| Compound | Space group | System | Method | Volume [Å³/atom] | measured |
|---|---|---|---|---|---|
| tetragonal Pb3S2Se | I4/mmm | under 4 GPa | SCAN+rVV10 | 25 | - |
| tetragonal Cu4PtRh | P4/mmm | - | PET-OMAD-S (machine-learned potential) | 12 | - |
| orthorhombic Ga2NSb | Pmc21 | under uniaxial strain of +1.2% in the [100] direction | hybrid DFT (HSE06) | 19 | - |
| hexagonal ScTe (scandium monotelluride) | P63/mmc | (0001) biaxial strain, ε = +1.6% | DFT (r2SCAN) | 26 | unstrained ScTe (P63/mmc): volume 24.71 Å³/atom (293 K, diffraction) |
| tetragonal YTaO4 (yttrium tantalate) | I-4m2 | - | SCAN+rVV10 | 15 | YTaO4 (P2/c): volume 12.25 Å³/atom (diffraction) |
| BaZn2AgSi | I4mm | - | DFT (r2SCAN) | 22 | - |
| tetragonal V2WNbGe2 | P4mm | - | hybrid DFT (HSE06) | 15 | - |
| cubic TlAu2Y | Fm-3m | - | DFT (r2SCAN) | 22 | - |